Task: estimate the PET-OMAD-S (machine-learned potential) result for In3GaP3Bi (Pmm2).
Answer: volume per atom 26.3 Å^3/atom

Task: estimate the rVV10 result for Cd5SSe3Te (Imm2).
Answer: calculated Eg^dir 0.206 eV

Task: estimate the r2SCAN result for Ba2SrRuO6 (I4/m) (-1.5% biaxial strain in the (001) plane) (remark: not the ground state).
Answer: out-of-plane strain normal to (001) 1.153 %

Q: What does HSE06 give for BaCaHf2O6 (Imm2) (remark: doubtful)?
A: The harmonic average of the effective mass of holes over crystal directions is 2.145 m0.

Task: estimate the PBEsol result for Cd3Pt2Au (P4/mmm).
Answer: volume per atom 17.1 Å^3/atom

Q: What does BLYP give for BaIrPdO6 (P312) (-2.4% biaxial strain in the (0001) plane, other dimensions held)?
A: The electronic density of states near the Fermi level (within about 0.2 eV) is 0.337 states/eV per atom, the spin polarisation near the Fermi level is 12.17 % and the maximum spin magnetic moment on a single atom is 1.313 μ_B.

Task: estimate the HSE06 result for FrK3F4 (Cmmm).
Answer: volume per atom 22.1 Å^3/atom

Q: What does SevenNet-0 (machine-learned potential) give for MnPtCoNi5 (P4/mmm)?
A: The formation energy per atom is -0.03 eV/atom.

Q: What does r²SCAN+rVV10 give for Ti2Ni (I4/mmm) (-1.2% biaxial strain parallel to (001))?
A: The volume per atom is 14.2 Å^3/atom.
When unstrained Ti2Ni (Fd-3m) is measured, the volume is 14.94 Å³/atom (diffraction).

Task: estimate the PBEsol result for Sc2S3 (scandium sesquisulfide) (R-3) (P = 2 GPa) (remark: without LO-TO splitting).
Answer: top zone-centre optical mode 362 1/cm

Q: What does PBEsol give for V2Cr3 (I4/mmm)?
A: The softest optical mode frequency at q = 0 (negative if unstable) is 138.4 1/cm.

Q: What does PBEsol give for Cu2GeSTe2 (Imm2) (uniaxial [001] strain of +1.5%) (remark: without LO-TO splitting)?
A: The top zone-centre optical mode is 300 1/cm.

Task: estimate the MACE-MPA-0 (machine-learned potential) result for HfTiInN (P-3m1).
Answer: formation energy per atom -1.07 eV/atom

Q: What does SevenNet-l3i5 (machine-learned potential) give for Co2CdGe2 (P-3m1)?
A: The formation energy per atom is -0.05 eV/atom.

Q: What does HSE06 give for HgScAu2Si2 (P-6m2) (+4.5% biaxial strain parallel to (0001))?
A: The softest optical mode frequency at q = 0 (negative if unstable) is 49.79 1/cm.

Q: What does vdW-DF2 give for Sc2Te2S (R-3m)?
A: The softest optical mode frequency at q = 0 (negative if unstable) is 45.01 1/cm.

Q: What does PBEsol give for HfSbBi (P4/nmm)?
A: The volume per atom is 25.2 Å^3/atom.

Task: estimate the GFN1-xTB (tight binding) result for Ga6PAs4Sb (P3m1) (remark: without LO-TO splitting).
Answer: top zone-centre optical mode 302 1/cm

Task: estimate the r²SCAN+D3(BJ) result for V2S5 (divanadium pentasulfide) (P21/m).
Answer: minimum first-shell coordination distance d_min of V 2.025 Å and largest V–ligand distance in the first coordination shell 2.602 Å

Task: estimate the BEEF-vdW result for ScFBrI (R3m) (remark: without LO-TO splitting).
Answer: top zone-centre optical mode 310 1/cm

Task: estimate the PBEsol result for GaPbIO6 (P312).
Answer: calculated electronic band gap 1.60 eV

Task: estimate the PBEsol result for Ti2Co3Al (R-3m).
Answer: electronic density of states near the Fermi level (within about 0.2 eV) 0.919 states/eV per atom, VRH shear modulus G 103.0 GPa, aggregate Young's modulus Y (VRH) 263.1 GPa, C11 365.9 GPa, C12 109.4 GPa and C13 120.1 GPa

Task: estimate the LDA result for BaAuCuGe2 (I-4m2).
Answer: electronic density of states near the Fermi level (within about 0.2 eV) 0.384 states/eV per atom

Task: estimate the PBEsol result for Pb6S5 (C2/m).
Answer: electronic density of states near the Fermi level (within about 0.4 eV) 0.207 states/eV per atom, VRH shear modulus G 19.09 GPa, aggregate Young's modulus Y (VRH) 50.22 GPa, ν (Hill average) 0.316, isotropic aggregate VP 2.989 km/s and shear sound speed (polycrystalline) 1.552 km/s

Q: What does PBEsol+SOC give for Sr2MgZn (P4/mmm)?
A: The softest optical mode frequency at q = 0 (negative if unstable) is 79.42 1/cm.

Task: estimate the HSE06 result for Li2HgSiS3Se (Cm).
Answer: calculated electronic band gap 2.61 eV

Q: What does r2SCAN give for WMoCuAl9 (P312)?
A: The calculated electronic band gap is 0.00 eV.

Q: What does HISS give for AgPbSeF (P4/nmm) (-1.5% biaxial strain parallel to (001))?
A: The calculated electronic band gap is 2.29 eV.

Task: estimate the PBEsol result for Na2NiO2 (P-3m1).
Answer: softest optical mode frequency at q = 0 (negative if unstable) 118.7 1/cm

Q: What does LDA give for SrMgTe2 (R-3m)?
A: The harmonic average of the effective mass of holes over crystal directions is 0.282 m0, the VRH shear modulus G is 25.88 GPa, the aggregate Young's modulus Y (VRH) is 65.36 GPa, the C11 is 76.95 GPa and the C12 is 28.44 GPa.

Task: estimate the PBEsol result for CaBiPO6 (P312).
Answer: softest optical mode frequency at q = 0 (negative if unstable) 108.7 1/cm, ε∞ (isotropic average) 4.509, directionally averaged long-wavelength refractive index 2.123 and birefringence Δn (ne − no) -0.455

Task: estimate the HISS result for Hf2ZnGa (Amm2).
Answer: calculated electronic band gap 0.00 eV